chalcopyrite-type ZnGeP2 by DFT (PBEsol) -> mean atomic volume 19.6 Å3/atom [observed: volume 20.05 Å³/atom (diffraction)]
Al3Ga3As2Sb4 (space group No. 6), 1/1 superlattice by DFT (r2SCAN) -> mean atomic volume 27.1 Å3/atom
BaSrTaSnO6 (space group No. 123), 2/2 superlattice by MACE-MPA-0 (machine-learned potential) -> mean atomic volume 14.5 Å3/atom
ordered In0.5Ga0.25Al0.25P (space group No. 25) by DFT (PBEsol) -> mean atomic volume 22.7 Å3/atom
Nb2CN (space group P4/nmm) by DFT (PBEsol) -> mean atomic volume 10.8 Å3/atom
ordered YAlSi0.5Ge0.5 (space group No. 38), 1/1 superlattice by PET-OMAD-S (machine-learned potential) -> mean atomic volume 19.5 Å3/atom
Ag2MnCoO4 (space group No. 187), 2/2 superlattice by DFT (PBEsol) -> mean atomic volume 11.0 Å3/atom
LiLaCdSbAs (space group No. 47), 2/2 superlattice by PET-OMAD-S (machine-learned potential) -> mean atomic volume 23.3 Å3/atom
Sn2Si3Ge3 (space group Pm), 1 + 1 superlattice by SevenNet-l3i5 (machine-learned potential) -> mean atomic volume 25.2 Å3/atom
ordered HfSTe0.5Se0.5 (space group No. 8), 1/1 superlattice by r²SCAN+D3(BJ) -> mean atomic volume 25.6 Å3/atom
YGaSc4N6 (space group P2/c), 2 + 2 superlattice by DFT (PBE) -> mean atomic volume 11.8 Å3/atom
ordered Hf0.5Ti0.5SeTe0.5S0.5 (space group No. 156), 2/2 superlattice by PBE+D3(BJ) -> mean atomic volume 22.8 Å3/atom
KInOSe (space group No. 25) by SevenNet-0 (machine-learned potential) -> mean atomic volume 27.1 Å3/atom
Mg3Zn3SSe5 (space group No. 8), 1/1 superlattice by DFT (PBEsol) -> mean atomic volume 23.6 Å3/atom
CsSnClI2 (space group Pmmm) by SevenNet-l3i5 (machine-learned potential) -> mean atomic volume 44.1 Å3/atom
HfTiZr2N4 (space group P-6m2), 1 + 1 superlattice by PET-OMAD-S (machine-learned potential) -> mean atomic volume 11.0 Å3/atom